Simulation summary

* SnSe (Fm-3m), lattice fixed to that of SnS: DFT (PBE) calculated energy band gap 0.26 eV; vs measured: unstrained SnSe (orthorhombic (GeS-type, Pnma)): band gap 0.89 eV (single crystal, 300 K, optical absorption)
* TaNbO5 (Pm), +0.75% biaxial strain in the (001) plane: DFT (PBEsol) calculated energy band gap 1.56 eV
* In2Ga2P3As (Pm): DFT (PBE) calculated energy band gap 0.32 eV
* Ta2CrC3 (P-3m1): r2SCAN meta-GGA calculated energy band gap 0.00 eV
* LiIO3 (P63): HSE06@PBE calculated energy band gap 4.96 eV; vs measured: band gap 4.37 eV (298 K)
* Li4SnSiP4 (Amm2), external pressure of 12 GPa: DFT (PBEsol) calculated energy band gap 0.00 eV
* Sc2GeSiO7 (Cm): GW (G₀W₀@PBE) calculated energy band gap 7.08 eV
* CdZnSeTe (P3m1), under biaxial strain of -1.5% in the (10-10) plane: PBEsol+D3(BJ) calculated energy band gap 0.54 eV
* ordered W0.25Mo0.75S2 (P-6m2), uniaxial strain ε = +1.5% along [11-20]: r2SCAN meta-GGA calculated energy band gap 0.86 eV
* PbBiO2Cl (Cmcm), under biaxial strain of -2% in the (100) plane: HSE06@PBE calculated energy band gap 2.84 eV; vs measured: PbBiO2Cl (Cmcm): optical gap 2.45 eV (at an unstated temperature, by diffuse reflectance, on a powder)
* ZnGeN2 (R-3m), +1.5% equibiaxial strain in (10-10), other strain components zero: HSE06@PBE calculated energy band gap 1.69 eV; vs measured: unstrained ZnGeN2 (Pna21): band gap 3.2 eV (powder, diffuse reflectance at room temperature)
* Zn2NiO3 (P-3m1), under biaxial strain of -1% in the (0001) plane: r2SCAN+rVV10 calculated energy band gap 1.67 eV
* MgSnO3 (R32): HSEsol calculated energy band gap 3.90 eV; vs measured: MgSnO3 (phase not stated): optical gap 3.38 eV (film, direct allowed, spray-deposited from 1:1 Mg:Sn solution, annealed at 500 C, Tauc plot)
* ZrSnO4 (C2), +1.5% equibiaxial strain in (001), other strain components zero: HSE06@PBE (remark: doubtful: a control may not isolate what it is meant to, or may not be quite as described) calculated energy band gap 4.27 eV
* Pb2BiTaO6 (R-3), uniaxial strain ε = -1% along [11-20]: DFT (PBE) calculated energy band gap 1.94 eV
* YAgO3 (P63cm): SCAN calculated energy band gap 0.00 eV
* 4H-ZnS (P63mc), +3% biaxial strain in the (0001) plane, other dimensions held: HSE06@PBE calculated energy band gap 3.00 eV; vs measured: unstrained ZnS (4H, P63mc): band gap 3.85 eV
* Cs2TiCl3Br3 (R3m), external pressure of 4.5 GPa: HSE06 hybrid DFT calculated energy band gap 2.52 eV
* TiO2 (P42/nmc), lattice fixed to that of HfO2: PBE0 calculated energy band gap 3.90 eV; vs measured: unstrained TiO2 (anatase, I41/amd): band gap 3.23 eV
* HfGe2SiO8 (P3): DFT (PBEsol) calculated energy band gap 3.58 eV
* Li2ZnGeO4 (C2/m): r2SCAN meta-GGA calculated energy band gap 3.32 eV
* VSeS (P-6m2): HSE03 calculated energy band gap 0.00 eV
* AuCuSn2 (Pnnm), uniaxial strain ε = -2% along [010]: r2SCAN meta-GGA calculated energy band gap 0.00 eV
* SrCa2MgSn2 (Pmn21): PBE0 (remark: doubtful: the step to a band edge, which was taken from another method's bands, may not hold here) calculated energy band gap 0.76 eV
* Sc2BiFeO6 (Cm): HSE06 hybrid DFT calculated energy band gap 3.17 eV
* ordered In0.8Ga0.2As (Imm2), +0.75% shear, axes [010] and [100]: DFT-LDA calculated energy band gap 0.00 eV; vs measured: In0.8Ga0.2As (alloy, zinc blende, F-43m): band gap 0.56 eV (film, 77 K, photoluminescence)
* ordered W0.5Mo0.5Se2 (P-6m2), under biaxial strain of +1.6% in the (0001) plane: PBEsol0 calculated energy band gap 1.94 eV; vs measured: W0.5Mo0.5Se2 (monolayer, P63/mmc): optical gap 1.57 eV (monolayer, 300 K, photoluminescence)
* CdB2I8 (P-3m1), on the lattice of MgB2I8: HSE06@PBE calculated energy band gap 1.27 eV
* Ge3Hf3N8 (R3): PW91 calculated energy band gap 1.10 eV
* MoS2, freestanding sheet, uniaxial strain εxx = -1%, x ∥ shortest lattice vector: HSE06 hybrid DFT calculated energy band gap 2.20 eV
* Sr2MnFeO6 (P4/mmm): PBE+D2 calculated energy band gap 0.00 eV
* InAlO3 (R3m), under biaxial strain of -2.25% in the (10-10) plane: HSE06@PBE calculated energy band gap 3.73 eV